| formula | symmetry | system | functional | result | measured |
|---|---|---|---|---|---|
| BCl6K3 | #12 | - | r²SCAN+rVV10 | net magnetic moment 0.00 μB/atom | - |
| Cu2Fe2O5Se2Sr3 | #139 | - | r2SCAN meta-GGA | largest atomic moment 3.59 μB; magnetisation 0.00 T; lead of parallel spins over the best other order -367 meV per magnetic atom | ordered moment = 3.6 μB (for Fe, 2 K, neutron powder diffraction) |
| B4Co3OsY | #7 | no spin | r2SCAN meta-GGA | volume 10.7 Å³/atom | - |
| VOF2 | Cc | - | r²SCAN+rVV10 | largest atomic moment 0.72 μB; magnetisation 0.00 T; lead of parallel spins over the best other order -3 meV per magnetic atom | - |
| Cd2Te3Tl2 | #36 | - | r²SCAN+rVV10 | density 7.05 g/cm³; energy above competing phases 9 meV/atom; cohesive energy 2.55 eV/atom | - |
| H8NaRe | #38 | - | r2SCAN meta-GGA | formation energy -0.05 eV/atom | - |
| Ni4AlSi | P21/m | - | r2SCAN meta-GGA | density 7.35 g/cm³; energy above competing phases -4 meV/atom; cohesive energy 5.00 eV/atom; states at Fermi level 0.35 per eV per atom | - |
| Na2O6RuTa | #14 | - | HSE06 hybrid DFT | band gap by HSE06 1.36 eV | - |